First-principles data

cubic PdZn2Al (space group F-43m), wavelength: 633, thickness: 10 by PBEsol, for the best-conducting or the mean polarisation → lowest plasmon energy ħω_p (highest-conductivity or averaged polarization) 13.49 eV
tetragonal KCuCl2 (space group I-42m) by r2SCAN meta-GGA → mass density 2.75 g/cm³, energy above the convex hull of competing phases 15 meV/atom
orthorhombic Sr5Hg7Ti12O36 (space group Immm) by r2SCAN meta-GGA → formation energy per atom -2.7 eV per atom
tetragonal CsMoAsO6 (space group P43) by r2SCAN with independent particles and HSE06's gap, at long wavelengths → independent-particle birefringence Δn in the long-wavelength limit 0.027, zero-frequency IPA refractive index n(0) 2.23
LiMnP (space group P4/nmm) by r2SCAN+rVV10 → cell volume per atom 16 Å^3/atom
FeIr5 (space group P4/mmm), double counting: fixed, kelvin: 600 by PBEsol+DMFT at 600 K with a fixed double counting → magnetic-ion contribution to the states at the poorer edge of the DMFT gap (0 if there is no gap or a wide band sets it) 0.0 %
orthorhombic In2GaAsTe3 (space group Pmm2) by HSE06 hybrid DFT → theoretical minimum direct energy gap 0.39 eV, mass density 5.50 g/cm³, energy above the convex hull of competing phases 42 meV/atom
cubic SnMoO4 (space group P213) by r2SCAN with independent particles and HSE06's gap, where absorption reaches 1 per μm → optical absorption edge taken at α = 1 μm⁻¹ 3.97 eV
monoclinic CsLiMoO4 (space group Cm) by DD-r2SCANH with spin-orbit coupling → DD-r²SCANH Eg(min. direct) − Eg(fundamental) 0.00 eV
rhombohedral NaPo6Te2 (space group R-3) by r2SCAN meta-GGA → cell volume per atom 36 Å^3/atom
monoclinic RhIn7 (space group P21/c), without spin polarization by r2SCAN meta-GGA → formation energy per atom -0.2 eV per atom
monoclinic YP2O6F (space group C2/m) by r2SCAN meta-GGA → net magnetization 0.0 μ_B/atom
orthorhombic Ba2YCu3O7 (space group Pmmm) by r2SCAN meta-GGA → r.m.s. velocity on the Fermi surface 3.74 10⁵ m/s
cubic LaMgAg2 (space group Fm-3m) by r2SCAN meta-GGA → cell volume per atom 24 Å^3/atom
CuZn2GaS4 (space group I-4), temperature: 300, bands: hse06, carriers: holes, doping: 19 by AMSET (r2SCAN's bands fitted to HSE06's, with spin-orbit coupling) → μh (AMSET, 300 K) 34 cm²/Vs, hole mobility μh at 300 K along the second-highest-mobility axis (AMSET) 35 cm²/Vs, fraction of hole scattering due to polar phonons in the pure crystal at 300 K 95 %, Fröhlich scattering rate for holes in the pristine material at 300 K 55.6 per ps, AMSET-calculated mobility at 300 K for a hole concentration of 10¹⁹ cm⁻³ 26 cm²/Vs, hole conductivity σp from AMSET (10¹⁹ holes/cm³, 300 K) 41 S/cm
TaSbO4 (space group Pna21) by r2SCAN, averaged at 300 K → average hole effective mass 2.97 m0
triclinic Li2Si4O9 (space group P-1) by r2SCAN+rVV10 → formation energy per atom -2.9 eV per atom
rhombohedral NaSnP (space group R3m) by r2SCAN meta-GGA → formation energy per atom -0.4 eV per atom
cubic Tl2GeF6 (space group Fm-3m) by r2SCAN meta-GGA → optical dielectric constant 2.61, lowest Γ-point optical vibrational wavenumber 44 1/cm, highest optical phonon frequency for q → 0 including the nonanalytic term 615 1/cm
HCl phase III by r2SCAN+rVV10 → cell volume per atom 18 Å^3/atom [measured: volume = 19.77 Å³/atom (diffraction)]
tetragonal BaGa4B5 (space group P4/mmm) by r2SCAN, for the best-conducting or the mean polarisation → lowest plasmon energy ħω_p (highest-conductivity or averaged polarization) 15.19 eV
cubic CaZn (space group Pm-3m) by r2SCAN meta-GGA → flat-surface absorptance averaged over the solar spectrum 30 %, plasmonic figure of merit −ε′/ε″ at 555 nm 0.06, power reflection coefficient at 555 nm 38 %, T_vis (daylight, 10 nm thick film) 37 %, ΔR between polarizations at 555 nm 0 points
tetragonal CaSn2Bi (space group P4/mmm), wavelength: 633, thickness: 10 by PBE, for the best-conducting or the mean polarisation → lowest plasmon energy ħω_p (highest-conductivity or averaged polarization) 12.18 eV
tetragonal Nb5Ga3 (space group I4/mcm) by r2SCAN meta-GGA → mass density 8.32 g/cm³, energy above the convex hull of competing phases 10 meV/atom, E_coh 5.50 eV per atom, density of states at the Fermi level 0.52 per eV per atom